Computed values

ZrCoAu (Cmcm, #63) was studied in DFT-r2SCAN, where its shear modulus equals 57.8 GPa, its Young's modulus equals 154 GPa, its Poisson ratio equals 0.33, its density equals 11.4 g/cm³, its hydrostatic bulk modulus equals 150 GPa and its universal anisotropy index equals 0.48.

Within DFT-r2SCAN, ScGaGe2 (I4/mmm, #139) is found to have an interband ε2 (3 eV) of 19 and an interband ε2 (5 eV) of 7.4.

Within DFT-r2SCAN, Au5Zn6Ga (Cmmm, #65) is found to have a states at the Fermi level of 0.22 per eV per atom.

Ba2MnCl6 (P21/c, #14) was studied in r²SCAN+U+rVV10, where its net moment equals 0.0 μB/atom.

TiRu3Al2 (P4/mmm, #123) was studied in DFT-r2SCAN, where its mean Bader charge (Ti) equals 1.47 e, its mean Bader charge (Ru) equals -1.81 e and its mean Bader charge (Al) equals 1.98 e.

Na3NdPm2Te6 (C2/m, #12) was studied in r²SCAN+rVV10 shifted to the HSE06 gap, where its refractive index at long wavelengths equals 2.65, its electronic permittivity equals 7.02, its refractive index at 589 nm equals 3.05, its birefringence at long wavelengths equals 0.173, its birefringence at 589 nm equals 0.327 and its onset of direct absorption at 1 per μm equals 2.69 eV.

Sr4Ru3O12 (Pmn21, #31) was studied in DFT-r2SCAN, where its energy of formation equals -2.0 eV/atom.

ZnInCrSe4 (Imma) was studied in DFT-r2SCAN, where its elastic constant (C44) equals 40.5 GPa, its elastic constant (C55) equals 40.4 GPa and its elastic constant (C66) equals 20.9 GPa.

Within DFT-r2SCAN, Ba2GdSbO6 (R-3) is found to have a hole mass (in the ab plane) of 2.4 m_e and a hole mass (along c) of 2.0 m_e.

Within DFT-r2SCAN, Cu2P7 (C2/m) is found to have a shear modulus of 57.8 GPa, a Young's modulus of 139 GPa, a Poisson ratio of 0.20, a density of 3.57 g/cm³, a hydrostatic bulk modulus of 77.4 GPa and a universal anisotropy index of 0.36.

zinc pyroarsenate (Zn2As2O7) (C2/c, #15) was studied in DFT-r2SCAN, where its volume equals 12 Å³/atom. Measurements on it find a volume of 12.13 Å³/atom (240 K, diffraction).

Within DFT-r2SCAN, Sc6AlBi2 (P-62m) is found to have a volume of 24 Å³/atom.

Within DFT-r2SCAN, YbIrSn (P-62m, #189) is found to have a shear modulus of 37.7 GPa, a Young's modulus of 102 GPa, a Poisson ratio of 0.35, a density of 12.9 g/cm³, a hydrostatic bulk modulus of 115 GPa and a universal anisotropy index of 0.57.

Co9S8 (Fm-3m) was studied in DFT-r2SCAN, where its reflectance (450 nm) equals 60 %, its reflectance (550 nm) equals 62 %, its reflectance (633 nm) equals 56 % and its reflectance (650 nm) equals 55 %.

YNi2Al2 (I4/mmm, #139) was studied in DFT-r2SCAN, where its states at the Fermi level equals 0.71 per eV per atom.

Within DFT-r2SCAN, Li4OsH6 (R-3c, #167) is found to have a field gradient Vzz (H) of 1.05 ×10²¹ V/m², a field gradient's asymmetry (H) of 0.06, a quadrupole coupling size (H) of 0.073 MHz and a highest NQR line (H) of 0.056 MHz.

Within r²SCAN+rVV10, GaTeSe2 (P1, #1) is found to have an electron density of states mass of 0.79 m_e, an effective density of conduction states at 300 K of 1.8e+19 per cm³, a distance to the next conduction band of 1.00 eV, a hole mass of 1.6 m_e, a hole density of states mass of 2.7 m_e and an effective density of valence states at 300 K of 1.1e+20 per cm³.

Within r²SCAN+U, Ba5V5O14 (P1) is found to have a mean Bader basin volume (Ba) of 22.3 Å³, a mean Bader basin volume (V) of 7.8 Å³ and a mean Bader basin volume (O) of 13.5 Å³.

C16H8Cl3Cu2N4S4Se4 (P-1) was studied in r²SCAN+rVV10, where its elastic constant (C44) equals 16.8 GPa, its elastic constant (C55) equals 4.6 GPa, its elastic constant (C66) equals 3.6 GPa, its elastic constant (C14) equals -0.3 GPa, its elastic constant (C15) equals 1.8 GPa and its elastic constant (C16) equals -0.3 GPa.

Within DFT-r2SCAN, La3Ag4Si4 (Immm, #71) is found to have a shear modulus of 46.7 GPa, a Young's modulus of 119 GPa, a Poisson ratio of 0.27, a density of 6.60 g/cm³, a hydrostatic bulk modulus of 86.7 GPa and a universal anisotropy index of 0.13.

Within r²SCAN+rVV10, Cd4MnS5 (R3m, #160) is found to have a theoretical band gap of 1.6 eV.

Within r²SCAN+rVV10, C6H3Cl2OTl (P21/c) is found to have a mean Bader basin volume (Tl) of 29.9 Å³, a mean Bader basin volume (H) of 7.1 Å³, a mean Bader basin volume (C) of 10.0 Å³, a mean Bader basin volume (O) of 13.7 Å³ and a mean Bader basin volume (Cl) of 28.8 Å³.

Y7Ni2Zn (P4/mbm, #127) was studied in DFT-r2SCAN, where its nearest neighbours (Y–Ni) equals 2.78 Å and its nearest neighbours (Y–Zn) equals 3.12 Å.

Sr2Pt4P3 (I-4m2) was studied in DFT-r2SCAN, where its resistivity times mean free path along worst axis equals 66.2 ×10⁻¹⁶ Ω m².